crystal, symmetry, system, method, remark, result, measured
Ga2AlP3, P3m1, "S substituting for P (site 3 of 6), 5.56% S", DFT (PBEsol), doubtful, calculated largest spacing between adjacent energy levels near the Fermi level 1.213 eV, -
NiPt, P-6m2, "(11-20) surface, 9.5 Å film", DFT (PBE), -, DOS within ~0.2 eV of E_F 1.588 states/eV per atom; spin polarisation of the electronic states near the Fermi level -64.23 %; maximum atom-resolved spin moment 0.868 μ_B, -
In8TeSeS6, Cm, -, DFT (PBE), -, bulk modulus B 16 GPa, -
TaS2, R-3m, "sheet, 2 layers", PBE+D3(BJ), -, workfunction 5.07 eV, TaS2 (P63/mmc): work function 5.6 eV
Si2Ge2H, -, "sheet, with Br for the outermost H", HSE06@PBE, -, calculated minimum direct band gap 1.134 eV, -
Bi2Sb2Se3Te3, Cm, -, SevenNet-l3i5+D3(BJ) (machine-learned potential), -, volume 29.7 A^3/atom, -
half-Heusler BiCoZr, -, "neutral Vac_Co center, 48-atom cell", DFT (PBE), -, calculated largest spacing between adjacent energy levels near the Fermi level 0.815 eV; calculated HOMO-LUMO gap 0.000 eV, -
ZnMgSi2As4, I-4, -, DFT (PBEsol), doubtful, mean clamped-ion dielectric constant 11.80; direction-averaged n(0) 3.436, -
Fe2BaPAs, I4mm, -, DFT (PBEsol), -, DOS within ~0.2 eV of E_F 0.582 states/eV per atom, -
BiSb3Se6, R3m, -, PET-MAD-S 1.6+D3(BJ) (machine-learned potential), -, bulk modulus B 38 GPa, -
InN, F-43m, "(110) surface, 7.0 Å film", DFT (PBEsol), -, nearest-neighbor distance averaged over all atoms 2.101 Å; film thickness (nucleus to nucleus) 5.394 Å; shortest interatomic distance 2.060 Å, -
InSbNi2O6, R3, -, DFT (PBEsol), -, maximum atom-resolved spin moment 1.379 μ_B, "ordered moment 1.89 μB (for Ni, at 1.7 K, by neutron diffraction, on a powder)"
V2Nb4C3 (1 1 0), C2/m, 9.0 Å film, DFT (PBE), -, nearest-neighbor distance averaged over all atoms 2.075 Å; film thickness (nucleus to nucleus) 8.319 Å; shortest interatomic distance 1.984 Å, -
In8Se5S3, -, freestanding sheet, HSE03, -, calculated band-gap energy 2.14 eV, -
magnesium aluminium oxide spinel, Fd-3m, "neutral Vac_O center, 28-atom cell", DFT (PBE), -, average displacement of first-nearest-neighbor atoms away from the defect site -0.047 Å; largest displacement magnitude among host-lattice atoms 0.184 Å, -
silver metaantimonate, R-3c, -, DFT (PBEsol), doubtful: it includes the strain energy of another functional's geometry, E_form -0.92 eV/atom, -
half-Heusler SnPtZr, -, -, DFT (PBE), -, volume 22.0 A^3/atom, -
Zr3HfCN3, Amm2, "Bi_Hf center, 1 in 4", DFT (PBEsol), -, DOS within ~0.4 eV of E_F 0.279 states/eV per atom, -
NiLiOS, P3m1, -, DFT (PBEsol), -, a 3.005 Å; lattice parameter c 5.666 Å, -
Zn2SiGeN4, Pc, -, MACE-MPA-0 (machine-learned potential), -, bulk modulus B 180 GPa, -
ZrHfS4 (1 0 0), I-4m2, 5.1 Å film, HSE06@PBE, -, ionization potential (IP) 6.89 eV, -
ScGe2SbS5, P3m1, "freestanding sheet, 2 layers", DFT-LDA, doubtful, workfunction 6.61 eV, -
boron nitride (1 1 0), F-43m, 9.0 Å film, WC, -, ionization potential (IP) 6.81 eV, -
AlGaInAs3, Pm, "Pb_Al center (site 1 of 2), 1 in 4", AM05, doubtful: it includes the strain energy of another functional's geometry, substitution energy 1.55 eV, -
Sb2AsClBr2, Pmn21, -, MACE-MPA-0+D3(BJ) (machine-learned potential), without LO-TO splitting, highest optical phonon frequency at Γ 200 cm-1, -
zinc blende SiGe (1 1 0), F-43m, "9.9 Å film, hydrogen-capped", DFT (PBE), -, ionization potential (IP) 4.55 eV, -
Si6C4SnGe, P1, -, MACE-MPA-0 (machine-learned potential), doubtful: the cell and its end members may not have kept one structure, ΔE_mix vs. P21 Si3C2Ge and P21 Si3C2Sn 6.017 meV per atom, -
Sn8AuPd, -, "(010)-cut slab, about 12 Å thick (on the ordered crystal's own axes), with Ge for the outermost Sn", DFT (PBE), -, nearest-neighbor distance averaged over all atoms 2.751 Å; geometric thickness (center to center of the outermost atoms) 8.307 Å; distance from a substituted site to the nearest host atom in the film 2.627 Å, -
GaInAl2Se4, -, freestanding sheet, r²SCAN+D3(BJ), doubtful, ionization potential (IP) 6.23 eV, -
C15 Ni2Ca, Fd-3m, "Cd_Ca center, 1 in 8", DFT (PBEsol), -, DOS within ~0.4 eV of E_F 0.803 states/eV per atom, -
VTa4TiC4, C2/m, -, DFT (PBE), doubtful: it includes the strain energy of another functional's geometry, E_form -0.69 eV/atom, -
Pt3Se4Te2, C2/m, -, DFT (PBE), -, a 6.743 Å; cell length b 11.67 Å; lattice parameter c 5.375 Å; ρ 9.079 g/cc; nearest-neighbor distance averaged over all atoms 2.584 Å; β (conventional cell) 91.34 degrees, -